First-principles data

- L12 ScGa3 (space group Pm-3m): RPBE (remark: not checked against measurements) electron-phonon coupling constant λ 0.640, transport electron-phonon coupling constant λ_tr 0.642, logarithmic average phonon energy ω_log 15.0 meV [experiment: electron–phonon coupling constant 0.45 (by McMillan's formula, inverted McMillan formula from Tc and the Debye temperature)]
- LiPt (space group P-6m2): r2SCAN + spin-orbit coupling (remark: not checked against measurements) electron-phonon coupling constant λ 0.210, transport electron-phonon coupling constant λ_tr (along a) 0.226, transport electron-phonon coupling constant λ_tr (along c) 0.126, logarithmic average phonon energy ω_log 15.5 meV
- fluorite-type AuGa₂: r2SCAN + spin-orbit coupling (remark: not checked against measurements) electron-phonon coupling constant λ 0.558, transport electron-phonon coupling constant λ_tr 0.522, logarithmic average phonon energy ω_log 9.26 meV [experiment: electron–phonon coupling constant 0.442 (fluorite, single crystal, by McMillan's formula, from measured Tc, assuming mu* = 0.1)]
- h-Al₂Ti, with the a axis shorter than b: RPBE (remark: not checked against measurements) electron-phonon coupling constant λ 0.196, transport electron-phonon coupling constant λ_tr (along a) 0.222, transport electron-phonon coupling constant λ_tr (along b) 0.214, transport electron-phonon coupling constant λ_tr (along c) 0.215, logarithmic average phonon energy ω_log 26.4 meV
- θ-copper dialuminide: DFT (PBEsol) (remark: not checked against measurements) electron-phonon coupling constant λ 0.378, transport electron-phonon coupling constant λ_tr (along a) 0.345, transport electron-phonon coupling constant λ_tr (along c) 0.379, logarithmic average phonon energy ω_log 21.3 meV
- MgAu₂Ga (space group P6₃/mmc, no. 194): r2SCAN meta-GGA (remark: not checked against measurements) electron-phonon coupling constant λ 0.309, transport electron-phonon coupling constant λ_tr (along a) 0.315, transport electron-phonon coupling constant λ_tr (along c) 0.310, logarithmic average phonon energy ω_log 10.4 meV
- C54-titanium disilicide, with a the shortest axis and c the longest: DFT (PBEsol) (remark: not checked against measurements) electron-phonon coupling constant λ 0.268, transport electron-phonon coupling constant λ_tr (along a) 0.270, transport electron-phonon coupling constant λ_tr (along b) 0.296, transport electron-phonon coupling constant λ_tr (along c) 0.267, logarithmic average phonon energy ω_log 30.9 meV
- cubic Laves phase Al₂Sc: DFT (PBEsol) (remark: not checked against measurements) electron-phonon coupling constant λ 0.258, transport electron-phonon coupling constant λ_tr 0.274, logarithmic average phonon energy ω_log 25.2 meV
- cubic zirconium trialuminide: r2SCAN + spin-orbit coupling (remark: not checked against measurements) electron-phonon coupling constant λ 0.401, transport electron-phonon coupling constant λ_tr 0.446, logarithmic average phonon energy ω_log 24.5 meV
- HfNi₂Si₂ (space group I4/mmm, no. 139): DFT (PBEsol) (remark: not checked against measurements) electron-phonon coupling constant λ 0.291, transport electron-phonon coupling constant λ_tr (along a) 0.314, transport electron-phonon coupling constant λ_tr (along c) 0.329, logarithmic average phonon energy ω_log 18.8 meV
- CaPd₂P₂ (space group I4/mmm, no. 139): RPBE (remark: not checked against measurements) electron-phonon coupling constant λ 0.460, transport electron-phonon coupling constant λ_tr (along a) 0.576, transport electron-phonon coupling constant λ_tr (along c) 0.397, logarithmic average phonon energy ω_log 13.9 meV [experiment: electron–phonon coupling constant 0.46 (single crystal, by McMillan's formula)]
- L12 MgAg₃: r2SCAN meta-GGA (remark: not checked against measurements) electron-phonon coupling constant λ 0.200, transport electron-phonon coupling constant λ_tr 0.210, logarithmic average phonon energy ω_log 12.8 meV